First-principles data

We ran PBEsol on AlN (+2% strain applied along the [0001] axis) and found that its theoretical lowest direct bandgap is 4.112 eV. Experimentally, unstrained AlN (2H, P63mc) has a band gap of 6.2 eV (direct).
We ran PBEsol+D3(BJ) on Al7P2As3Sb2 (space group R3m) ((10-10) plane strained biaxially by +3%, remaining dimensions unchanged) and found that its theoretical lowest direct bandgap is 0.160 eV.
We ran r2SCAN on Cd4ZnO5 (space group I4) and found that its theoretical lowest direct bandgap is 1.351 eV. In experiments on Cd0.8Zn0.2O (alloy, Fm-3m), the optical gap is 2.52 eV (film, Optical gap).
When Be2Zn3CdSe2Te4 (space group C2) (uniaxial strain ∥ [100]: +2%, transverse dimensions constant) is calculated with PBEsol0, the theoretical lowest direct bandgap is 2.604 eV.
When F (space group I4/m) (at 0.5 GPa) is calculated with GLLB-SC, the theoretical lowest direct bandgap is 6.105 eV.
When Mg4N2Se (space group Cmcm) is calculated with HSE06, the theoretical lowest direct bandgap is 2.038 eV.
We ran M05-2X on SiGe (space group P3m1) (+4.5% biaxial strain in the (0001) plane, other dimensions held) and found that its theoretical lowest direct bandgap is 2.136 eV.
We ran SCAN0 on NaCuHgSnSe4 (space group I-4) (under biaxial strain of -2.4% in the (110) plane) and found that its theoretical lowest direct bandgap is 1.522 eV.
We ran LDA on SnGeO4 (space group I-4m2) (+2% biaxial strain in the (001) plane) and found that its theoretical lowest direct bandgap is 1.602 eV.
When CdHg3ZnTe5 (space group Imm2) (at 2 GPa) is calculated with r2SCAN0, the theoretical lowest direct bandgap is 1.458 eV.
We ran HSE06 on Ga4NP2As (space group I-42m) and found that its theoretical lowest direct bandgap is 1.514 eV.
When B3As2Sb (space group P3m1) ((10-10) plane strained biaxially by -2.25%, remaining dimensions unchanged) is calculated with HSE06, the theoretical lowest direct bandgap is 2.276 eV.